DFT results

Within DFT-LDA, Ta2O5 (tantalum pentoxide) (Cmmm) is found to have a calculated E_g (direct) of 2.700 eV. As measured, Ta2O5 (Amm2) has a band gap of 4.0 eV (powder, diffuse reflectance). Within r2SCAN meta-GGA, CdGa2S4 (cadmium thiogallate) (Fd-3m) (+1.2% strain applied along the [001] axis) (remark: doubtful) is found to have a CBM effective mass of 0.47 m0. Experimentally, unstrained CdGa2S4 (I-4) has an electron mass of 0.19 m_e (single crystal, in the basal plane, 10 K, analysis of measured exciton spectra).